DFT results

Task: estimate the PBEsol result for a 2D sheet of Al4SSe2Te.
Answer: unit-cell parameter a 3.766 Å, lattice constant b 6.497 Å, mean NN distance 2.430 Å, distance between the outermost atomic planes 5.133 Å, minimum first-shell distance around Te 2.618 Å and d_max from Te to its first coordination shell 2.632 Å

Q: What does PBEsol give for Y3ReB7 in Cmcm?
A: The unit-cell parameter a is 3.501 Å, the lattice constant b is 15.69 Å, the length of lattice vector c is 9.302 Å, the mass per unit volume is 6.872 g/cm³, the mean NN distance is 2.074 Å and the minimum first-shell distance around B is 1.756 Å.
In experiments on it, a = 3.537, b = 15.859, c = 9.396 Å (diffraction, on the paper's own axes).

Q: What does PBEsol give for B2 CoFe in Pm-3m, No. 221 (external pressure of 1.5 GPa)?
A: The unit-cell parameter a is 2.805 Å, the mass per unit volume is 8.638 g/cm³, the mean NN distance is 2.429 Å, the minimum first-shell distance around Co is 2.429 Å, the d_max from Co to its first coordination shell is 2.429 Å and the volumetric change is -0.667 %.
Measurements on CoFe (wairauite, Pm-3m) at ambient pressure find a density of 8.2 g/cm³. Measurements on CoFe (CsCl type (B2), Pm-3m) at ambient pressure find a = 2.855 Å.

Task: estimate the PBEsol result for gamma-tungstic oxide (+1.6% equibiaxial strain in (001)).
Answer: unit-cell parameter a 7.745 Å, lattice constant b 7.618 Å, length of lattice vector c 7.597 Å, mass per unit volume 6.871 g/cm³, mean NN distance 1.809 Å and minimum first-shell distance around W 1.795 Å
Measurements on WO3 (monoclinic, P21/c) find a = 7.297, b = 7.528, c = 7.68 Å (powder, P21/n setting, XRD Rietveld refinement, on the paper's own axes). Measurements on unstrained WO3 (P21/c) find a density of 7.16 g/cm³ (specific gravity).